PET-OMat-S (machine-learned potential) predicts that In$_2$Ga$_2$AlP$_5$ [R3m, No. 160] has a cell volume per atom of 23 Å³/atom.

EAM (force field) predicts that TaCuAl10 [R-3] (+1% uniaxial strain along [0001]) (remark: doubtful: it relaxed to a cell whose proportions differ from the given one's by over 8%) has a cell volume per atom of 17 Å³/atom.

DFT (PBEsol) gives B$_3$Sb$_2$As [Imm2, No. 44] (+0.75% biaxial strain parallel to (001)) a cell volume per atom of 17 Å³/atom.

rev-vdW-DF2 predicts that TiSSe [P3m1, No. 156] has a cell volume per atom of 21 Å³/atom.

PBE+U gives Na$_2$Zr$_2$MnF$_{14}$ [C2/m, No. 12] a cell volume per atom of 15 Å³/atom.

SevenNet-0 (machine-learned potential) predicts that CuScF4 [R-3m] has a cell volume per atom of 13 Å³/atom.

DFT (PBE) gives BaSrZr2O6 [Imm2] a cell volume per atom of 15 Å³/atom.

DFT (PBEsol) gives As3Se2S [P-3m1] (at 15 GPa) a cell volume per atom of 17 Å³/atom.

DFT (PBEsol) predicts that Ru$_5$Rh [P$\bar{3}$m1, No. 164] has a cell volume per atom of 13 Å³/atom.

DFT (PBEsol) gives PtCu$_3$ [Pm$\bar{3}$m, No. 221] a cell volume per atom of 12 Å³/atom.

DFT (PBEsol) predicts that SnSiO$_4$ [C2/m, No. 12] has a cell volume per atom of 19 Å³/atom.

PET-MAD-S 1.6 (machine-learned potential) gives HfNb$_7$C$_2$N$_6$ [Pmm2, No. 25] a cell volume per atom of 11 Å³/atom.

SevenNet-l3i5 (machine-learned potential) predicts that AgInSTe [R3m, No. 160] has a cell volume per atom of 24 Å³/atom.

CHGNet 0.3.0 (machine-learned potential) predicts that Ni$_3$In$_2$Bi$_2$ [C2/m, No. 12] (+1.5% biaxial strain parallel to (100)) has a cell volume per atom of 20 Å³/atom.

PET-OMat-S+D3(BJ) (machine-learned potential) gives 2H-WSSe (+2% biaxial strain parallel to (0001)) a cell volume per atom of 19 Å³/atom.

PET-OMAD-S (machine-learned potential) gives AgHg$_2$GaS$_4$ [Pmn2$_1$, No. 31] a cell volume per atom of 23 Å³/atom.

PET-OMAD-S (machine-learned potential) gives cubic zinc telluride a cell volume per atom of 28 Å³/atom. When ZnTe (F-43m) is measured, the volume is 28.22 Å³/atom (diffraction).

MACE-MPA-0 (machine-learned potential) gives Y$_2$AsPO$_8$ [I$\bar{4}$2d, No. 122] a cell volume per atom of 27 Å³/atom.

PET-OMat-S (machine-learned potential) predicts that GeSi$_3$ [R3m, No. 160] (+1.2% [0001] uniaxial strain) has a cell volume per atom of 21 Å³/atom.

DFT (PBEsol) predicts that CdZnSc$_4$O$_8$ [F$\bar{4}$3m, No. 216] has a cell volume per atom of 12 Å³/atom.

MACE-MPA-0 (machine-learned potential) gives Y$_4$P$_2$Se$_3$ [P$\bar{6}$m2, No. 187] a cell volume per atom of 27 Å³/atom.

DFT (PBEsol) gives strontium zirconium trioxide [Imma, No. 74] a cell volume per atom of 14 Å³/atom. As measured, SrZrO3 (Pnma) has a volume of 13.79 Å³/atom (diffraction).

GFN1-xTB (tight binding) predicts that Ga$_2$AlP$_3$ [I$\bar{4}$m2, No. 119] (-0.8% biaxial strain parallel to (001)) has a cell volume per atom of 22 Å³/atom.

DFT (LDA) gives cubic lead(II) titanate a cell volume per atom of 12 Å³/atom. In experiments on PbTiO3 (P4mm), the volume is 12.67 Å³/atom (158 K, diffraction).